Crystal, Space group, Theory, Remark, Calculated electronic band gap [eV], measured
Ra3SrSn2O6, P-3m1, r²SCAN, -, 2.24, -
Hg2SnI2, Cmmm, HSE, -, 0.00, -
KIBr4, I4/mcm, HSE, -, 2.54, -
face-centered tetragonal In, -, r²SCAN, -, 0.00, "band gap 0 eV (a metal, no gap)"
NaAgInF6, P4_2nm, HSE, -, 2.50, -
Sr2CaAl2P4, C2/m, HSE, -, 1.02, -
LiCaMgGa, F-43m, HSE, -, 0.00, -
Ag3Br2Cl, P3m1, HSE, -, 2.41, -
NaSrCuS2, P2/c, HSE, -, 3.40, -
TlFe3(SO4)2(OH)6, R-3m, HSE, -, 2.73, -
Na2TlRhO4, P2/m, HSE, -, 2.09, -
Rb2SrU2S7, I4/mmm, HSE, -, 1.97, -
Ca2Br3Cl, P-3m1, HSE, -, 5.95, -
KHg(SCN)3, P21/m, HSE, -, 3.08, -
LaPd5P, P4/mmm, HSE, -, 0.00, -
Bi2Cu2O2SeS, P4mm, HSE, -, 1.26, "BiCuOS0.5Se0.5 (alloy, P4/nmm): band gap 0.89 eV (infrared diffuse reflectance)"
Sn6TaOF15, Cc, r²SCAN, -, 3.94, -
NaCl-type CaTe, -, HSE, -, 2.29, optical gap 4.1 eV
AgMgVCl6, P-31c, r2SCAN+U, -, 1.28, -
Ba5Ta2O9(O2), C2/c, HSE, -, 4.65, -
Cr5CoIr6, Immm, r²SCAN, -, 0.00, -
Cs3SmF6, C2/m, HSE, 4f levels left out, 8.00, -
RbNa2PSe4, P-421c, HSE, -, 2.41, -
Ac4NiAl3O12, I4/mmm, HSE, -, 2.05, -